crystal	space group	system	measured	functional	remark	result
AuIn2	P4/mmm, #123	-	-	optB88-vdW	doubtful	mean Fermi velocity 9.908 10⁵ m/s
Ta8Ir	I4/mmm, #139	-	-	DFT (PBEsol)	-	formation energy -0.19 eV per atom
AlB2-type scandium diboride	P6/mmm, #191	+1.5% uniaxial strain along [0001]	unstrained ScB2 (P6/mmm): volume 10.08 Å³/atom (diffraction)	DFT (PBEsol)	-	volume 10.0 Å³ per atom
HfTiN2S	I4mm, #107	-	-	DFT (r2SCAN)	-	formation energy -1.66 eV per atom
MgCuAl	I4mm, #107	-	-	DFT (r2SCAN)	-	volume 15.6 Å³ per atom
TiSn3S6Te2	P3m1, #156	-	-	r2SCAN+D3(BJ)	-	lattice constant a 3.692 Å; lattice constant c 24.64 Å; density 4.862 g/cm³; mean distance to the nearest neighbour 2.598 Å; shortest distance from Te to its first shell of neighbours 2.814 Å; longest distance from Te to its first shell of neighbours 2.885 Å
RbHgBiF6	P312	-	-	r2SCAN0	-	calculated smallest direct gap 6.034 eV
SrRhGa	P4/nmm, #129	-1.5% biaxial strain in the (001) plane	-	r2SCAN+SOC	-	volume 23.6 Å³ per atom
Mn3PtC	P-4m2, #115	-	-	MS-B86bl	-	density of states within about 0.4 eV of the Fermi level 0.451 states/eV per atom; largest spin moment on one atom 3.263 μB
Ti4NiPd	P4/mmm	-	-	EAM (force field)	doubtful: it relaxed to a cell whose proportions differ from the given one's by over 8%	volume 16.2 Å³ per atom
Cu2MnZrS4	Fmm2, #42	-	-	PBEsol+DMFT	-	calculated band gap 1.54 eV
SrK2O2	C2/m, #12	-	-	vdW-DF-C09	doubtful: it relaxed to a cell whose proportions differ from the given one's by over 8%	volume 20.5 Å³ per atom
Ti4C2SnP	P-6m2	-	-	DFT (PBEsol)	-	formation energy -0.98 eV per atom
rubidium hexafluororuthenate(V) (RbRuF6)	R-3m, #166	-	-	DFT (LDA)	-	largest spin moment on one atom 2.054 μB
IrPt2Al2	P-3m1, #164	at 5 GPa	-	DFT (PBEsol)	without LO-TO splitting	highest zone-center phonon 378 cm⁻¹
Ba2Er2O5	C2/m, #12	+1.5% biaxial strain in the (010) plane	-	rigid-ion Morse (force field)	-	volume 17.3 Å³ per atom
MgHf2Ir	Fm-3m, #225	-	-	PET-OMAD-S (machine-learned potential)	-	shear modulus (Hill average) 30.29 GPa; Young's modulus (Hill average) 84.97 GPa; elastic constant C11 162.3 GPa; elastic constant C12 136.6 GPa; elastic constant C44 53.09 GPa; Poisson's ratio (Hill average) 0.402
Ag8CuNi	Cmmm, #65	+3% biaxial strain in the (001) plane, other dimensions held	-	DFT (r2SCAN)	-	density of states within about 0.2 eV of the Fermi level 0.311 states/eV per atom; energy relative to the unstrained cell 19.37 meV/atom; mean in-plane stress, positive in tension 5.931 GPa
Zr8AgAuIn2	C2/m, #12	+3% biaxial strain in the (001) plane	-	DFT (r2SCAN)	without LO-TO splitting	highest zone-center phonon 205 cm⁻¹
YAlCO	P63mc, #186	-	-	TPSSh	-	calculated smallest direct gap 2.848 eV
NaZnSeH	R-3m	-	-	r2SCAN+SOC	-	formation energy -0.71 eV per atom
wurtzite ZnSe	P63mc	-	volume 22.39 Å³/atom (diffraction)	PET-OMat-S (machine-learned potential)	-	volume 23.7 Å³ per atom
ordered Mg0.5Zn0.5Se	P-4m2, #115	-	-	DFT (r2SCAN)	-	mean lattice thermal conductivity at 300 K 15.49 W/(m K); lattice thermal conductivity across the c axis at 300 K 16.18 W/(m K); lattice thermal conductivity along the c axis at 300 K 14.13 W/(m K); mean lattice thermal conductivity at 300 K with a single isotope of each element 16.52 W/(m K)
ordered Mg1.5Zn0.5PtSi	P3m1, #156	-	-	DFT (PBEsol)	-	density of states within about 0.2 eV of the Fermi level 0.283 states/eV per atom; shear modulus (Hill average) 58.95 GPa; Young's modulus (Hill average) 150.9 GPa; elastic constant C11 233.6 GPa; elastic constant C12 116.8 GPa; elastic constant C13 42.80 GPa